DFT results

hybrid DFT (HSE06) gives CaCN2 [R-3m] a total magnetic moment per atom of 0.00 μB per atom. DFT (PBEsol) predicts that Nb5Tl2Te2 [I4/mmm] has a total magnetic moment per atom of 0.00 μB per atom. DFT (r2SCAN) gives NaSc2Ti4Nb4N11 [P-3m1] a bulk modulus of 242 GPa. hybrid DFT (HSE06) gives CaTh(PO4)2 [I-4m2] a calculated energy gap of 7.35 eV. DFT (r2SCAN) predicts that LaIn5(BO3)6 [P-3] has an E_f of -2.45 eV/atom. r2SCAN+rVV10 gives LiAl5Sb4Te2 [C2] a ρ of 4.19 g cm⁻³, an E_compound − E_competing phases of 62 meV/atom and a cohesive energy of 3.42 eV/atom. r2SCAN+U gives Zn5Ni24FeO30 [C2/m] a shear elastic modulus of 99 GPa and a Young's modulus of 256 GPa. When Mn4Si7 (P-4c2) is measured, the density is 5.186 g/cm³ (tetragonal Mn4Si7 type). When Mn4Si7 (P-4c2) is measured, the smallest direct gap is 0.9 eV (film, optical absorption). hybrid DFT (HSE06) predicts that higher manganese silicide Mn4Si7 has a calculated direct gap E_g^dir of 0.88 eV, a ρ of 5.08 g cm⁻³ and an E_compound − E_competing phases of 170 meV/atom. DFT (PBEsol) gives the (0001) face of CsPt3S4 [P6/mmm] a work function Φ of 4.03 eV. r2SCAN+rVV10 predicts that Al3SbTe3 [Pmn21] has a total magnetic moment per atom of 0.00 μB per atom. r2SCANh predicts that BaRu2Ge2 [I4/mmm] has a ρ of 7.59 g cm⁻³ and an E_compound − E_competing phases of 29 meV/atom. DFT (r2SCAN) gives Bi2Hf35Sn11O96 [P2] a ρ of 8.94 g cm⁻³, an E_compound − E_competing phases of 43 meV/atom and a cohesive energy of 6.93 eV/atom. r2SCAN+D3 gives the (010) face of Rb2LiAlAs2 [Ibam] a semilocal IP of 1.63 eV and a semi-local DFT electron affinity (EA) of -0.33 eV. DFT (r2SCAN) gives the (310) face of Ta4MoC5 [I4/m] (remark: on (310), O next to Ta, H to C) a dissociative chemisorption energy of H2O with fragments on neighbouring sites at the r²SCAN level of -1.25 eV. DFT (r2SCAN) predicts that HfPd2Ag [I4/mmm] has an E_f of -0.58 eV/atom. r2SCAN+rVV10 predicts that Co24TaSe50 [C2/m] has a shear elastic modulus of 25 GPa and a Young's modulus of 65 GPa. r2SCAN+rVV10 predicts that KThIr3Si3 [P4/nmm] has a ρ of 9.09 g cm⁻³, an E_compound − E_competing phases of 14 meV/atom, a cohesive energy of 6.45 eV/atom and a DOS at the Fermi level of 0.30 per eV per atom. r2SCAN+rVV10 predicts that In3Al11O18 [R32] (remark: with most of the surface rearranged) has an average surface energy of the equilibrium crystal shape of 0.94 J/m^2, a dominant facet family's share of the equilibrium crystal shape (ECS) area of 49 %, a flatness of the Wulff construction of 2, an elongation of the equilibrium crystal habit of 1, a Wulff crystal sphericity of 0.81 and a ΔE_f (5 nm particle) of -2.869 eV/atom. DFT (r2SCAN) gives the (130) face of MnCo3B2 [Fmm2] a work function Φ of 4.73 eV. DFT (r2SCAN) gives MgAl12 [R-3] an E_f of 0.01 eV/atom. DFT (r2SCAN) predicts that BaLu2Te4 [Pnma] has a bulk modulus of 44 GPa. DFT (r2SCAN) gives the (0001) face of Hg2Sc3Hf3SnN5 [P3m1] a surface energy γ of 0.45 J/m^2. DFT (r2SCAN) gives the (0001) surface of KIr3O6 [P63/m] a surface energy γ of 0.32 J/m^2. DFT (r2SCAN) gives the (01-15) face of rhombohedral PbZrO3 [R3c] a surface energy γ of 1.12 J/m^2. DFT (r2SCAN) predicts that La2Al4O9 [Pbam] has an E_f of -3.40 eV/atom. DFT (r2SCAN) predicts that the (001) face of ScAsS [P4/nmm] has a surface energy γ of 0.59 J/m^2. r2SCAN+rVV10 predicts that the (310) face of Ag3TaTe4 [P-43m] (remark: may be polar) has a surface energy γ of 0.54 J/m^2. evGW0 from r2SCAN predicts that PSeBr [P21/c] has a lowest direct quasiparticle bandgap at the evGW₀ level of 3.47 eV. When MoS2 (R3m) is measured, the volume is 17.68 Å³/atom (diffraction). r2SCAN+D4 predicts that MoS2 [C2/m] has an average volume per atom of 18.1 Å3/atom. r2SCAN+rVV10 gives CrTe3O12 [P21] an average volume per atom of 12.1 Å3/atom. DFT (r2SCAN) predicts that the (211) face of Na4IrPt6Ga6 [Im-3m] has a surface energy γ of 0.91 J/m^2. r2SCAN+U, of the electrons alone, at long wavelengths predicts that Li4Be3V3O12Cl [P-43n] has a RI of 1.746 and a birefringence of 0.000.